Ca2SnGeSe4 in P2/m, -2.25% biaxial strain in (001), no Poisson relaxation; DFT-r2SCAN; average nearest-neighbor distance 2.896 Å; d_min(Ca–first shell) 2.885 Å; distance from Ca to its farthest first-shell neighbor 2.957 Å
Li2Cd2PBi in R3m; DFT-PBEsol; mean density of states in a window of roughly ±0.2 eV centred on E_F 0.051 states/eV per atom; VRH shear modulus G 23.28 GPa; VRH Young's modulus 59.73 GPa; c11 74.54 GPa; c12 33.89 GPa; c13 26.71 GPa
Al3B2P3As2 in R3m, +0.75% equibiaxial strain in (0001); MACE-MPA-0 (machine-learned potential) (remark: without LO-TO splitting); highest-frequency Γ mode without LO–TO splitting 558 1/cm
CsRbCaH4 in I4mm, +1.5% shear deformation between [100] and [001]; PET-OMAD-S (machine-learned potential); E_strain 0.066 meV atom⁻¹; shearing stress 0.107 GPa
InGa3NP2As in Pmm2, -1.5% equibiaxial strain in (001); DFT-r2SCAN; atomic volume 19.2 Å^3/atom
BaSrAl4S4Se4 in C222; PBEsol+D3(BJ); computed bandgap 3.46 eV
GaVO4 in I-4; DFT-HSE06; computed bandgap 5.30 eV
CsLaZnTe3 in Cmcm; SevenNet-l3i5 (machine-learned potential); atomic volume 40.4 Å^3/atom; vs experiment: volume = 37.97 Å³/atom (153 K, diffraction)